Simulation summary

[r2SCAN+rVV10] PdNiGe (P4/nmm), under uniaxial strain of +1.5% in the [110] direction: average volume per atom = 13.4 Å³ per atom
[DFT-HSE06] LiAg2BiCl6 (R3): calculated smallest valence-to-conduction band gap at the same k-point = 4.409 eV
[BKS (force field)] SiO2 (P21): average volume per atom = 14.8 Å³ per atom; vs lab value: SiO2 (P3221): volume 12.57 Å³/atom (diffraction)
[DFT-PBEsol] Ti3Al5 (Cmmm): average volume per atom = 15.7 Å³ per atom
[DFT-HSE06] Ag2Cu3 (C2/m), on the lattice of Pd2Cu3: density of states within about 0.2 eV of the Fermi energy = 0.215 states/eV per atom
[MACE-MPA-0 (machine-learned potential)] Cu2ZnZrSe4 (I-42m): Hill-averaged shear modulus GH = 9.58 GPa, Young's modulus (Voigt–Reuss–Hill average) = 27.20 GPa, elastic tensor component C11 = 66.88 GPa, elastic tensor component C12 = 53.54 GPa, elastic tensor component C13 = 49.05 GPa, elastic tensor component C33 = 66.82 GPa
[DFT-r2SCAN] AuZn5 (P-62m), pressure: 2.5 GPa: relative volume variation = -2.110 %
[DFT-r2SCAN] TiZrO4 (Pmc21): formation enthalpy = -3.42 eV atom⁻¹; vs lab value: TiZrO4 (Pbcn): formation enthalpy -2024.1 kJ/mol (298 K)
[MS-B86bl] SrGe2Te3 (P-3m1): calculated smallest valence-to-conduction band gap at the same k-point = 1.148 eV
[RPA@r2SCAN] NbNiCd (F-43m): formation enthalpy = 0.27 eV atom⁻¹
[DSH] CaZnF4 (I41/a): calculated smallest valence-to-conduction band gap at the same k-point = 11.48 eV
[PET-OMAD-S (machine-learned potential)] CaSn2S3 (I4/mmm): Hill-averaged shear modulus GH = 25.17 GPa, Young's modulus (Voigt–Reuss–Hill average) = 66.02 GPa, elastic tensor component C11 = 96.98 GPa, elastic tensor component C12 = 61.45 GPa, elastic tensor component C13 = 17.16 GPa, elastic tensor component C33 = 140.0 GPa